Formula	Symmetry	Case	Method	Remark	Result	measured
AgScSn	P-6m2	lattice fixed to that of ScAgGa	HSE06	-	calculated band gap 0.00 eV	-
AgCl$_6$IrRb$_2$	I4/m	-	r2SCAN	-	volume 25.6 Å³/atom	-
In4AlAs3Sb2	R3m	+0.75% biaxial strain in the (0001) plane	HSE06	-	volume 30.2 Å³/atom	-
ordered In$_{0.4}$Al$_{0.6}$As$_{0.6}$P$_{0.4}$	R3m	-0.5% (0001) biaxial strain	r2SCAN	-	energy relative to the unstrained cell 0.604 meV/atom; mean in-plane stress, positive in tension -0.813 GPa	-
AlHf$_2$	P6$_3$/mmc	-	r2SCAN	-	density of states within about 0.2 eV of the Fermi level 0.776 states/eV per atom; Drude plasma energy (mean over directions) 3.834 eV; Drude plasma energy (in the basal plane) 3.564 eV; Drude plasma energy (along c) 4.325 eV; resistivity times mean free path, ρλ (mean over directions) 13.32 10⁻¹⁶ Ω m²; resistivity times mean free path, ρλ (in the basal plane) 14.78 10⁻¹⁶ Ω m²	-
3R-indium monoselenide	-	-3% (0001) biaxial strain	PET-OMat-S+D3(BJ) (machine-learned potential)	-	mean lattice thermal conductivity at 300 K 7.656 W/(m K); lattice thermal conductivity across the c axis at 300 K 10.69 W/(m K); lattice thermal conductivity along the c axis at 300 K 1.579 W/(m K); mean lattice thermal conductivity at 300 K with a single isotope of each element 7.821 W/(m K)	unstrained InSe (R3m): thermal conductivity = 0.76 W/(m K) (along c, 295 K, time-domain thermoreflectance); unstrained InSe (γ, R3m): thermal conductivity = 8.5 W/(m K) (in the basal plane), thermal conductivity = 0.76 W/(m K) (along c)
Li2TlAsI6	R-3	-1% uniaxial strain along [0001]	optB88-vdW	-	volume 37.5 Å³/atom	-
MnCo3	Pm-3m	-	r2SCAN	-	volume 11.7 Å³/atom	-
MgAg2TiS4	I-4	-	HSE06	-	calculated band gap 2.38 eV	-
InTe	R3m	-	CHGNet 0.3.0+D3(BJ) (machine-learned potential)	doubtful: it relaxed to a cell whose proportions differ from the given one's by over 8%	volume 35.0 Å³/atom	InTe (Fm-3m): volume = 29.22 Å³/atom (diffraction)
La$_3$NbO$_7$	Cmcm	-	r2SCAN	without LO-TO splitting	highest zone-center phonon frequency 809 cm-1	-
Al$_3$MgZn$_2$	Cmmm	-	PBEsol+D3(BJ)	-	formation energy 0.02 eV/atom	-